Calculated properties

| Formula | Symmetry | System | lab value | Theory | Remark | Result |
|---|---|---|---|---|---|---|
| CsNa4CuO2Se | P4/mmm, #123 | - | - | PBEsol | - | mean electron mass 0.59 electron masses |
| Pd7Au | Fm-3m | - | - | r2SCAN+SOC | - | density of states within about 0.2 eV of the Fermi level 1.643 states/eV per atom |
| TaMn3Ge2C2 | P3m1 | - | - | AM05 | - | density of states within about 0.2 eV of the Fermi level 0.479 states/eV per atom; spin polarisation near the Fermi level -23.76 %; largest spin moment on one atom 2.002 μB |
| YPd2Ag4 | I4/mmm | - | - | r2SCAN | - | lowest optical phonon at the zone centre (negative if imaginary) 57.35 cm⁻¹ |
| BaCdOS | P63mc | - | - | PBEsol | - | bulk modulus 57 GPa |
| Sr2SnPbSi | Pm | -2.4% biaxial strain in the (010) plane | - | r2SCAN | - | longest distance from Pb to its first shell of neighbours 2.659 Å; strain normal to the (010) plane 1.047 % |
| AgCd2AlTe4 | I-42m, #121 | - | - | LDA | - | lowest optical phonon at the zone centre (negative if imaginary) 34.36 cm⁻¹ |
| TiSiO4 | F-43m, #216 | - | - | LDA | - | volume 20.3 Å³ per atom |
| ordered Ba0.5Sr0.5Mo0.5W0.5O4 | I-4m2, #119 | - | - | LDA+U | - | mean electronic relative permittivity 3.253; long-wavelength refractive index (mean over directions) 1.804; birefringence (extraordinary less ordinary index) 0.110 |
| Tb2B | R-3m, #166 | - | - | HSE06 | - | volume 25.4 Å³ per atom |
| YPd2Sn | Fm-3m, #225 | - | - | HSEsol | - | lowest optical phonon at the zone centre (negative if imaginary) 58.43 cm⁻¹ |
| LaCuPdIn | R3m | - | - | PET-OMat-S (machine-learned potential) | - | elastic constant C44 22.87 GPa; Poisson's ratio (Hill average) 0.332; longitudinal speed of sound in a polycrystal 3.524 km/s; transverse speed of sound in a polycrystal 1.768 km/s; elastic Debye temperature 210.1 K |
| Ti2AgAl3 | R-3m, #166 | - | - | PBEsol+SOC | - | density of states within about 0.2 eV of the Fermi level 0.929 states/eV per atom; largest spin moment on one atom 0.307 μB; largest orbital moment on one atom, in size 0.003 μB |
| HfSn2S6 | R-3 | - | - | PET-OMat-S+D3(BJ) (machine-learned potential) | - | elastic constant C44 12.00 GPa; Poisson's ratio (Hill average) 0.259 |
| ordered MgS0.2Te0.8 | I-4m2, #119 | - | - | PBEsol | - | mean electron mass 0.20 electron masses |
| Sr2SeH2 | I4/mmm, #139 | - | - | HSE06 | - | calculated smallest direct gap 3.265 eV |
| RbCa2O6I | R-3, #148 | - | - | r2SCAN | - | mean electronic relative permittivity 2.998; long-wavelength refractive index (mean over directions) 1.731; birefringence (extraordinary less ordinary index) 0.041 |
| 3R-ScCuO2 | - | - | optical gap = 3.88 eV (3-layer polytype, powder, UV-vis absorption spectra) | TPSSh | - | calculated band gap 3.11 eV |
| CaSnSeO6 | P312 | - | - | r2SCAN | without LO-TO splitting | top optical phonon 681 cm⁻¹ |
| OsGa3 | P4_2/mnm, #136 | at p = 6 GPa | - | r2SCAN | - | volume 17.1 Å³ per atom |
| Sc2TiRh3 | P4/mmm, #123 | - | - | LDA | - | energy of formation -0.92 eV per atom |
| ordered ZrSSe0.5Te0.5 | P3m1, #156 | - | - | rVV10 | without LO-TO splitting | top optical phonon 304 cm⁻¹ |
| MgNbCu4 | F-43m, #216 | - | - | HSE06 | - | volume 14.0 Å³ per atom |
| TiSnS2Se2 | Pm | at 2 GPa | - | optB88-vdW | - | calculated band gap 0.00 eV |
| Ti2WB2 | P4/mbm, #127 | - | - | PBEsol | - | elastic constant C33 416.8 GPa; elastic constant C44 187.0 GPa; Poisson's ratio (Hill average) 0.209; longitudinal speed of sound in a polycrystal 7.357 km/s; transverse speed of sound in a polycrystal 4.464 km/s; elastic Debye temperature 655.2 K |
| Cd2HgCu2S5 | R3m, #160 | - | - | r2SCAN+D3(BJ)+SOC | - | density of states within about 0.2 eV of the Fermi level 0.507 states/eV per atom |
| Ir2PdZn3 | Cmmm, #65 | - | - | LDA | - | calculated band gap 0.00 eV |
| KNbO3 | P4mm | +1% uniaxial strain along [001] | - | PBEsol | - | energy relative to the unstrained cell 0.464 meV/atom; uniaxial stress, positive in tension 1.082 GPa |
| YAlO3 | R3c, #161 | in the unit cell of BiAlO3 | - | mTASK | - | calculated band gap 7.03 eV |
| Co2AlSi | Fm-3m, #225 | - | - | r2SCAN | - | volume 10.8 Å³ per atom |
| Pb3Zn3Te4Se2 | P1, #1 | - | - | rVV10 | doubtful | mean electron mass 0.27 electron masses |
| Sr2PdSe | R-3m, #166 | - | - | r2SCANh | - | calculated band gap 1.25 eV |